Calculated properties

According to optB86b-vdW, Sb(NH$_{3}$)Cl$_{5}$ [Cm] has a volume of 23.2 Å³ per atom.
According to r²SCAN, Sc$_{2}$Fe [I4/mmm] (remark: the magnetic order is undecided) has a largest atomic moment of 0.37 μB, a magnetisation of 0.00 T, a size of the spin polarisation at Fermi level of 0.0 % and a lead of parallel spins over the best other order of -3 meV per magnetic atom.
At the r²SCAN+rVV10 level, sulvanite-type Cu3TaSe4 [P-43m] shows a magnetic moment of 0.00 μB per atom.
According to r²SCAN+rVV10, TlLaZrS$_{6}$ [Pmmm] has a magnetic moment of 0.00 μB per atom.
At the r²SCAN+rVV10 level, LiScCl$_{2}$ [P6$_{3}$/mmc] shows a formation energy of -1.75 eV per atom.
According to r²SCAN+rVV10, Cs$_{2}$NiFe(CN)$_{6}$ [Fm-3m] has a formation energy of -0.22 eV per atom.
According to GGA-PBEsol, TiO [P-62m] has a phonon-limited resistivity at 300 K along the best direction of 23.67 μΩ cm, a ratio of the highest to the lowest resistivity by direction of 1.00, a phonon-limited resistivity at 77 K by Ziman's formula of 1.47 μΩ cm, a rise of the phonon-limited resistivity with temperature at 300 K of 0.46 % per K, a Drude lifetime of the electrons at 300 K of 48.8 fs and a plasma energy in PBEsol of 2.06 eV.
At the r²SCAN+U+rVV10 level, Rb$_{2}$LiFeCl$_{6}$ [P4/mbm] shows a largest atomic moment of 3.97 μB, a magnetisation of 0.00 T and a lead of parallel spins over the best other order of -118 meV per magnetic atom.
At the r²SCAN+U level, o-LiMnO$_{2}$ shows a volume of 9.2 Å³ per atom. Experimentally, LiMnO2 (Pmmn) has a volume of 9.26 Å³/atom (diffraction).
According to r²SCAN, Sc$_{2}$HfFe$_{6}$ [Imma] has a volume of 14.5 Å³ per atom.
At the GGA-PBE level, HgSe [P6$_{3}$/mmc] shows a density of 9.33 g/cm³, an energy above competing phases of 225 meV/atom, a cohesive energy of 1.39 eV/atom and a states at Fermi level of 0.37 per eV per atom. Measurements on HgSe (F-43m) find a cohesive energy of 344 kJ/mol (heats of formation). Measurements on HgSe (tiemannite, F-43m) find a density of 8.239 g/cm³ (calculated from X-ray cell).
At the PBEsol+DMFT at 600 K with a fixed double counting level, LuMn$_{2}$Si$_{2}$ [I4/mmm] (double counting: fixed, kelvin: 600) shows a magnetic ions' share of the states at the poorer edge of the gap by DMFT, taken as 0 if there is no gap or a wide band sets it of 0.0 % and a mean lasting moment of the Mn atoms by DMFT of 2.0 μB.
At the r²SCANh level, Li$_{2}$CrO$_{3}$ [C2/m] shows a band gap by r2SCANh of 1.84 eV and an excess of the least direct gap over the band gap by r2SCANh of 0.04 eV.
At the r²SCAN+rVV10 level, Co3Hf3SbTe3 [R3m] shows a largest atomic moment of 0.39 μB, a magnetisation of 0.00 T and a size of the spin polarisation at Fermi level of 80 %.
According to r²SCAN+U, V$_{2}$O$_{5}$ [R3] has a magnetic moment of 0.00 μB per atom.
According to HSE, KSbF$_{4}$ [P4/nmm] has a computed band gap of 1.25 eV.
At the r²SCAN level, Mn$_{6}$CoGe$_{6}$ [P6/mmm] shows a magnetic moment of 1.25 μB per atom.
At the HSE level, Na2ThF6 [P-62m] shows a formation energy of -3.70 eV per atom.
At the r²SCAN level, LaNiPO [P4/nmm] shows a bulk modulus of 103 GPa.
At the r²SCAN+rVV10 level, Ra$_{2}$CdAs$_{2}$ [Ibam] shows a bulk modulus of 39 GPa.
At the r²SCAN+rVV10 level, OsS$_{2}$Br$_{6}$ [C2/c] shows a density of 4.60 g/cm³, an energy above competing phases of 56 meV/atom and a cohesive energy of 2.75 eV/atom.
According to r²SCAN, Na2AcBiO4 [C2] has a volume of 16.2 Å³ per atom.
At the r²SCAN+rVV10 level, KLaTe2 [R-3m] shows a volume of 38.4 Å³ per atom. When it is measured, the volume is 38.36 Å³/atom (diffraction).
At the r²SCAN+U level, FeCr$_{2}$O$_{8}$ [C2/m] shows a computed band gap of 0.64 eV.